Compound; Symmetry; System; Theory; Remark; Result; measured
SrAl2O4; P21; -1.5% biaxial strain in the (010) plane; GGA-PBEsol; -; calculated band gap 4.2 eV; unstrained SrAl2O4 (P21): band gap 6.5 eV
VRh; Pmma, #51; -; HSEsol; -; calculated band gap 0.0 eV; -
C9H9ClN2O2; P-1, #2; (001) in-plane biaxial strain of +0.8%; HSE06+D3(BJ); -; atomic volume 10 Å3/atom; unstrained C9H9ClN2O2 (P-1): volume 10.20 Å³/atom (298 K, diffraction)
LaYCo2CSi2; Cm, #8; -; HSE12; -; density of states within about 0.2 eV of the Fermi energy 0.371 states/eV per atom; -
Sn2Pb3Se2Te3; R-3m, #166; -; r²SCAN; -; E_f -0.5 eV/atom; -
Ca4PdSe6; R-3c, #167; -; GGA-PBEsol; -; atomic volume 24 Å3/atom; -
BaAl4; I4/mmm, #139; (001) in-plane biaxial strain of -0.75%; PET-OMAD-S (machine-learned potential); -; "ΔE vs. the undeformed cell 0.713 meV atom⁻¹; average in-plane normal stress (+ tensile, − compressive) -0.675 GPa"; -
delafossite CuAlO2; R-3m, #166; under uniaxial strain of +1% in the [0001] direction; rigid-ion Morse (force field); -; "ΔE vs. the undeformed cell 2.311 meV atom⁻¹; uniaxial normal stress (compression negative) 7.338 GPa"; -
Pb2ZnGe2O7; P-421m; at 9 GPa; LDA; -; calculated band gap 2.1 eV; -
Cu3SbSe4; I-42m; -; r²SCAN; -; atomic volume 23 Å3/atom; volume 22.59 Å³/atom (diffraction)
CdSbI; P21/m; -; SevenNet-0+D3(BJ) (machine-learned potential); doubtful; atomic volume 38 Å3/atom; -
AuCu3; Pmm2, #25; -; r²SCAN; -; atomic volume 13 Å3/atom; AuCu3 (Pm-3m): volume 13.08 Å³/atom (diffraction)